[LDA] indium(II) sulfide (R-3m, no. 166), 2D sheet, 4 layers: VBM depth below vacuum = 6.09 eV
[r2SCAN] SrHgO2, thin (11-20)-oriented layer, about 12 Å thick, with Cd for the outermost Hg: VBM depth below vacuum = 4.62 eV
[HSE06@PBE] zirconium trisulphide (P2_1/m, no. 11), 2D sheet, 2 layers: VBM depth below vacuum = 6.49 eV
[LDA] BeZn4Se3Te2 (100) (Imm2, no. 44), 4.0 Å film: VBM depth below vacuum = 5.59 eV
[r²SCAN+rVV10] germanium(II) sulfide (P6_3mc, no. 186), 2D sheet, 3 layers (remark: doubtful): VBM depth below vacuum = 6.37 eV; vs experiment: GeS (orthorhombic layered, Pnma): ionisation energy 5.74 eV (XPS)
[LDA] In2PBi (110) (I-42d, no. 122), 8.9 Å film: VBM depth below vacuum = 4.84 eV
[HISS] Ga5NP3As (11-20) (R3m, no. 160), 3.8 Å film: VBM depth below vacuum = 6.49 eV
[HSE06] RuPS (001) (P2_1/c, no. 14), 5.4 Å film: VBM depth below vacuum = 5.41 eV
[PBEsol] orthorhombic calcium titanium trioxide (001), 8.0 Å film: VBM depth below vacuum = 6.14 eV
[r2SCAN] Cs2Ga2As2O (C2/m), (110) surface, 3.8 Å film: VBM depth below vacuum = 3.22 eV
[r2SCAN] cobalt(II) pyrovanadate (010) (C2/m, no. 12), 4.2 Å film: VBM depth below vacuum = 5.66 eV
[r2SCAN] TiVO4, thin (110)-oriented layer, about 14 Å thick ({112} on the underlying tetragonal axes), with S for the outermost O: VBM depth below vacuum = 5.61 eV